r2SCAN meta-GGA predicts that CsRbTe (Pnma) has a magnetization M of 0.00 μB per atom.
HSEsol gives tetragonal RaSrI4 (I41/amd, No. 141) a calculated electronic band gap of 4.13 eV.
r²SCAN+U+rVV10 gives monoclinic HgMnWBr7 (C2, No. 5) a ΔE_f of -0.75 eV per atom.
r²SCAN+rVV10 gives orthorhombic Ca2CdSb2 (Pnma, No. 62) a calculated electronic band gap of 0.58 eV.
r2SCAN meta-GGA gives tetragonal EuCo2Si2 (I4/mmm, No. 139) a shear modulus μ of 88 GPa and an E-modulus of 209 GPa.
DFT (PBEsol) gives monoclinic AgIO3 (C2, No. 5) a calculated minimum direct band gap of 2.04 eV. Experiment gives AgIO3 (Pca21) a band gap of 3.4 eV (approximate value).
r²SCAN+rVV10 predicts that Ni3V2O8 (R-3m) has a ΔE_f of -1.99 eV per atom.
HSE06 hybrid DFT gives CsCuSe3 (C2/c) a calculated minimum direct band gap of 1.33 eV.
HSE06 hybrid DFT gives orthorhombic KInSn2 (P212121, No. 19) a calculated minimum direct band gap of 0.81 eV.
r2SCAN meta-GGA predicts that cubic NaReO3 (Fd-3m, No. 227) has a magnetization M of 0.40 μB per atom.
DFT (PBE) gives trigonal Na2EuAu2 (P-3m1, No. 164) a largest atomic magnetic moment of 6.77 Bohr magnetons, a magnetization of 0.00 T, a magnitude of the spin polarization at the Fermi level of 0.0 % and a ferromagnetic stabilization energy relative to the lowest competing magnetic order of -5 meV per magnetic atom.
r2SCAN meta-GGA gives tetragonal MnTaN (P4/nmm, No. 129) a mean atomic volume of 11.6 Å³ per atom.
the RPA on the volume (on PBEsol's orbitals) predicts that Ca3BN3 (P4/mmm) has a volume in the random-phase approximation of 14.75 Å³ per atom. Experimentally, it has a volume of 14.78 Å³/atom (diffraction).
r²SCAN+U predicts that orthorhombic NiMnCrO4 (Imma, No. 74) has a calculated electronic band gap of 0.41 eV.
DFT (PBE) predicts that rhombohedral Ag2Ba9As2S7 (R3m, No. 160) has a magnetization M of 0.00 μB per atom.
r²SCANh predicts that tetragonal Li2BeSiO4 (I-42m, No. 121) has a magnetization M of 0.00 μB per atom.
DFT (PBEsol) gives trigonal LiCuMgS2 (P3m1, No. 156) a density of 3.47 g/cm^3.
HSE06 hybrid DFT predicts that tetragonal BaAl2S4 (I-4, No. 82) has a calculated electronic band gap of 5.00 eV. When BaAl2S4 (cubic, Pa-3) is measured, the band gap is 4.1 eV.
r2SCAN meta-GGA predicts that orthorhombic MgTa2S4 (Pnnm, No. 58) has a ΔE_f of -1.36 eV per atom.
vdW-DF3-opt2 gives orthorhombic As2SeS2 (Cmc21, No. 36) a ΔE_f of -0.12 eV per atom.
PBE with spin-orbit coupling, by independent particles and with the shift to HSE06's gap, at long wavelengths gives rhombohedral IrTe6Cl3 (R-3c, No. 167) (gap: HSE06, wavelength: 589, thickness: 500) a zero-frequency IPA refractive index n(0) including spin–orbit interaction of 3.25 and a long-wavelength birefringence in the independent-particle approximation with spin-orbit coupling of 0.297.
r2SCAN meta-GGA gives Ni4O5 (C2/m) a density of 6.06 g/cm^3, a formation energy with respect to competing phases of 58 meV per atom, a cohesive energy of 4.72 eV per atom and a N(E_F) of 0.30 per eV per atom.
r2SCAN meta-GGA gives monoclinic SrFeO3 (C2/m, No. 12) a density of 5.25 g/cm^3, a formation energy with respect to competing phases of 80 meV per atom and a cohesive energy of 5.20 eV per atom. Experiment gives SrFeO3 (perovskite, Pm-3m) a density of 5.488 g/cm³ (from unit-cell volume).
PBE0 predicts that bastnäsite-(Y) (Y(CO3)F) has a ΔE_f of -2.81 eV per atom.
PBE0 predicts that MnPd2F6 (P-31m) has a largest atomic magnetic moment of 4.26 Bohr magnetons, a magnetization of 0.10 T and a ferromagnetic stabilization energy relative to the lowest competing magnetic order of -67 meV per magnetic atom.
r2SCAN meta-GGA predicts that Nowotny–Juza LiZnN has a shear modulus μ of 95.2 GPa and an E-modulus of 229 GPa.
DFT (PBE) gives rhombohedral Mg4PdO5 (R-3m, No. 166) a magnetization M of 0.20 μB per atom.
DFT (PBE) gives orthorhombic ScBC3 (Pmc21, No. 26) a magnetization M of 0.00 μB per atom.
HSE06 hybrid DFT gives SrBi2Te4 (R-3m) a calculated minimum direct band gap of 1.12 eV.
r2SCAN meta-GGA predicts that orthorhombic Y3Pt2Ge5 (Cmcm, No. 63) has a magnetization M of 0.00 μB per atom.
r²SCAN+rVV10 gives hexagonal Cs2NiSnCl6 (P-6m2, No. 187) a mean atomic volume of 28.8 Å³ per atom.
r²SCAN+rVV10 gives ThGe (Fm-3m) a magnetization M of 0.00 μB per atom.